Simulation summary

Compound	Space group	Case	lab value	Method	Remark	E_f [eV per atom]
double perovskite Sr2CuWO6	-	-	-	TPSS	doubtful: it includes the strain energy of another functional's geometry	-2.26
SbNbTe4	Pmn21, #31	-	-	PBE+D3(BJ)	-	-0.14
In5N2P3	R3m, #160	-	-	r2SCAN+D3(BJ)	doubtful: it includes the strain energy of another functional's geometry	-0.09
Ba3GeO5	I4/mcm, #140	-	-	SevenNet-0 (machine-learned potential)	-	-2.53
HfZrCN	R3m, #160	-	-	r2SCAN meta-GGA	doubtful: it includes the strain energy of another functional's geometry	-1.57
HfTe2	P63mc	-	-	PET-OMat-S (machine-learned potential)	doubtful: it includes the strain energy of another functional's geometry	-0.80
Mg2GeSiN4	P21, #4	-	-	SevenNet-0 (machine-learned potential)	-	-0.92
GePtS2Se2	P2/m, #10	-	-	SevenNet-0 (machine-learned potential)	doubtful: it includes the strain energy of another functional's geometry	-0.29
AlN	-	-	formation enthalpy -318 kJ/mol (hexagonal, 298.15 K)	DFT-LDA	-	-1.74
MgVAsO6	Cm	-	-	DFT (PBEsol)	-	-2.05
SrCaNbTiO6	Pmmm, #47	-	-	DFT (PBE)	-	-3.09
WMoTe4	Pmn21, #31	two-dimensional (2D) nanosheet, 1-layer-thick film	-	PET-OMAD-S (machine-learned potential)	doubtful: it includes the strain energy of another functional's geometry	-0.14
Zr2MoWTe16	I422, #97	-	-	SevenNet-l3i5 (machine-learned potential)	-	-0.30
In3GaTe4	I422	-	-	PET-OMat-S (machine-learned potential)	-	-0.27
Sb2Ge3O9	P63/m, #176	-	-	r2SCAN+rVV10	doubtful: it includes the strain energy of another functional's geometry	-1.73
LaH3	Fm-3m	-	-	PBE+D3(BJ)	doubtful: it includes the strain energy of another functional's geometry	-0.64
In2GaAl2P5	R3m, #160	-	-	LAK	doubtful: it includes the strain energy of another functional's geometry	-0.56
Ge4S2SeTe	Pm, #6	two-dimensional (2D) nanosheet, 1-layer-thick film	-	rev-vdW-DF2	-	-0.13
Ru2ZnGe	P4/mmm, #123	-	-	SevenNet-l3i5 (machine-learned potential)	-	-0.10
Ga3Al4P2As5	Cm, #8	-	-	DFT (PBEsol)	-	-0.41
ReCoP	Pnma, #62	-	-	MACE-MPA-0 (machine-learned potential)	-	-0.38
Ga2PAs	P3m1, #156	-	-	DFT (PBE)	-	-0.37
Al5P3As2	R3m, #160	-	-	PET-OMAD-S+D3(BJ) (machine-learned potential)	-	-0.44
Sn2Si6Ge5C3	C2, #5	-	-	DFT (PBEsol)	doubtful: it includes the strain energy of another functional's geometry	0.50
GaAlPSb	R3m, #160	-	-	PET-MAD-S 1.6+D3(BJ) (machine-learned potential)	-	-0.36
Ru2PtNi2Al5	P4/mmm, #123	-	-	r2SCAN+rVV10	doubtful: it includes the strain energy of another functional's geometry	-0.76
B20 CoSi	P213, #198	-	formation enthalpy -94.59 kJ/mol (298 K, Knudsen effusion mass spectrometry)	DFT-LDA	doubtful: it includes the strain energy of another functional's geometry	-0.65
Al6Te2SSe3	-	two-dimensional (2D) nanosheet	-	PET-MAD-S 1.6+D3(BJ) (machine-learned potential)	-	-0.66
GaAlN2	P3m1, #156	-	-	DFT (PBE)	doubtful: it includes the strain energy of another functional's geometry	-0.84
MoWP2O10	P4mm, #99	-	-	r2SCAN meta-GGA	-	-2.28
La2AuZn	P4/mmm, #123	-	-	PET-OMat-S (machine-learned potential)	-	-0.56
Cu3TaSe2S2	Cmm2, #35	-	-	PBE+SOC	doubtful: it includes the strain energy of another functional's geometry	-0.57